Computed values

- ordered AuGa0.5Al0.5O2 in P-6m2: PBEsol modulus of rigidity (Hill average) 66.67 GPa, Hill-averaged Young's modulus 178.3 GPa, elastic stiffness constant C11 282.7 GPa, elastic stiffness constant C12 102.5 GPa, elastic stiffness constant C13 110.7 GPa, elastic stiffness constant C33 481.7 GPa
- Pb2SnF8 in C2/m: HSE06+BSE binding energy of the lowest Q = 0 exciton 1.116 eV, RI at 589 nm (incl. excitons) 1.824
- CaLaFe2C2 in Imma: r2SCAN ρ_calc 5.276 g/cm³, average nearest-neighbor distance 2.247 Å, a 4.876 Å, b lattice parameter 4.880 Å, unit-cell parameter c 16.65 Å, mean nearest-neighbour (NN) distance of calcium for a coordination number of 13 3.111 Å
- V3Mo2 in Fmmm: PBEsol average DOS within approximately ±0.4 eV of the Fermi level 1.036 states/eV per atom, highest Γ-point phonon frequency of the simulation cell 295.7 cm-1
- BiSbTe5 in Cm, -1% uniaxial strain along [010]: PET-MAD-S 1.6+D3(BJ) (machine-learned potential) lowest zone-center optical phonon frequency (negative if imaginary) 36.69 cm-1
- SiO2 in C2, uniaxial [100] strain of -0.75%: non-SCC DFTB (tight binding) cell volume per atom 16 A^3/atom; vs experimental value: unstrained SiO2 (P3221): volume = 12.55 Å³/atom (diffraction)
- ScBN2 in R3m: r2SCAN ρ_calc 3.506 g/cm³, average nearest-neighbor distance 1.723 Å, a 3.000 Å, unit-cell parameter c 30.54 Å, average B-site bond length (4 nearest neighbors) 1.734 Å
- BaMgAu2 in R-3m: PBEsol cell volume per atom 26 A^3/atom
- CoAl2Cu in P4/mmm: HISS (remark: doubtful) cell volume per atom 12 A^3/atom
- SrPd2As2 in I4/mmm: r2SCAN average DOS within approximately ±0.2 eV of the Fermi level 0.377 states/eV per atom
- BiAlPAs in Cc: r2SCAN lowest zone-center optical phonon frequency (negative if imaginary) 48.70 cm-1
- Fe3Sn2Pb in P-6m2: PBEsol+SOC average DOS within approximately ±0.2 eV of the Fermi level 0.800 states/eV per atom, maximum local spin moment 2.267 μ_B, largest orbital moment magnitude on any atom 0.079 μ_B
- YScIn2N4 in I4/mmm: PBEsol lowest zone-center optical phonon frequency (negative if imaginary) 63.70 cm-1
- Mg6NbV2Pb3 in C2/m: r2SCAN lowest zone-center optical phonon frequency (negative if imaginary) 69.78 cm-1
- CrIr3 in Pm-3m: GW (G0W0@PBEsol) computed band gap 0.0 eV
- WIn2SbO8 in Cmmm: PBEsol Debye temperature from elastic constants 460.4 K
- Ca2PtAu in P4/mmm: PET-OMat-S (machine-learned potential) modulus of rigidity (Hill average) 23.27 GPa, Hill-averaged Young's modulus 61.55 GPa, elastic stiffness constant C11 80.22 GPa, elastic stiffness constant C12 48.49 GPa, elastic stiffness constant C13 44.43 GPa, elastic stiffness constant C33 85.11 GPa
- Au3Ag in Pmm2, at p = 3 GPa: PBEsol cell volume per atom 17 A^3/atom
- ordered Ba0.5Ca0.5Ge2S5 in P1: r2SCAN (remark: doubtful) directional harmonic mean hole mass ⟨1/m_h*⟩⁻¹ 0.778 m_0
- BeZn3S2Se2 in Pm: PET-MAD-S 1.6 (machine-learned potential) cell volume per atom 20 A^3/atom
- Pb3TeO4I2 in Amm2: PBEsol modulus of rigidity (Hill average) 23.89 GPa, Hill-averaged Young's modulus 60.95 GPa, Poisson's ratio (Hill) 0.276, polycrystalline longitudinal sound velocity 3.086 km s⁻¹, aggregate shear-wave velocity V_S 1.717 km s⁻¹
- rock salt NbC in Fm-3m: PET-MAD-S 1.6 (machine-learned potential) cell volume per atom 11 A^3/atom; vs experimental value: volume = 11.16 Å³/atom (diffraction)
- LaYTl2Te3S in Pm: LDA (remark: doubtful: it includes the strain energy of another functional's geometry) enthalpy of formation -1.1 eV/atom
- Sn5SiO12 in Cm: PBEsol cell volume per atom 16 A^3/atom